DFT results

According to LDA, a neutral missing Si atom (site 7 of 7) in SnSi$_{11}$ (space group R3, no. 146) (24-atom cell) has a mean outward shift of the defect site's first shell of neighbours of -0.084 Å and a largest shift of a host atom of 0.296 Å.
At the SCAN level, a freestanding sheet of 2H-TaS$_2$ (space group P6$_3$/mmc, no. 194) (4 layers) shows a work function of 6.14 eV. As measured, TaS2 (P63/mmc) has a work function of 5.6 eV.